DFT results

Formula; Symmetry; Method; ε∞ (r2SCAN); lab value
Li2HF; P3m1; DFT-r2SCAN; 2.34; -
Ag5AsS4Cl2; Amm2; DFT-r2SCAN; 6.42; -
CsTaO2F2; P-62m; DFT-r2SCAN; 3.04; -
Li2ZnTiO4; I-4; DFT-r2SCAN; 3.46; -
SrCdAsH; P3m1; DFT-r2SCAN; 8.76; -
thallium bismuth sulfide; R3m; DFT-r2SCAN; 11.54; -
MgGa2N2; P6_3/mmc; DFT-r2SCAN; 6.58; -
CdZnGe2O6; R-3; DFT-r2SCAN; 4.12; -
RbC2O2; C2/m; DFT-r2SCAN; 2.60; -
NaGaGeSe4; I-4; DFT-r2SCAN; 5.49; -
tin diselenide; P4_2/nmc; DFT-r2SCAN; 8.11; SnSe2 (P-3m1): electronic permittivity 9.4 (along c, infrared reflectivity)
Rb2LiTeI; P4/nmm; DFT-r2SCAN; 3.35; -
fluorite-type strontium bromide; -; DFT-r2SCAN; 3.13; -
BaTa2V2O11; Cm; DFT-r2SCAN; 4.09; -
Zn2P2Se6; P-31m; DFT-r2SCAN; 7.66; -
Ti2NbO2N3; Cmc21; DFT-r2SCAN; 9.40; -
3R-zinc indium sulfide; -; DFT-r2SCAN; 6.83; ZnIn2S4 (layered): electronic permittivity 6 (in the basal plane, 300 K, infrared)
Cs3AgO; P6_3/mmc; DFT-r2SCAN; 5.02; -
NaSnP; R3m; DFT-r2SCAN; 8.99; -
CuGa5Se8; P-42m; DFT-r2SCAN; 7.75; electronic permittivity 7 (polycrystal, 295 K, Sellmeier fit to ellipsometric refractive index)
BiGaO3; Pc; DFT-r2SCAN; 5.04; -
Ba2NI; R-3m; DFT-r2SCAN; 5.44; -
Ba2SrWO6; R-3; DFT-r2SCAN; 4.12; -
TlZnMoO4(OH); P3_1; DFT-r2SCAN; 3.57; -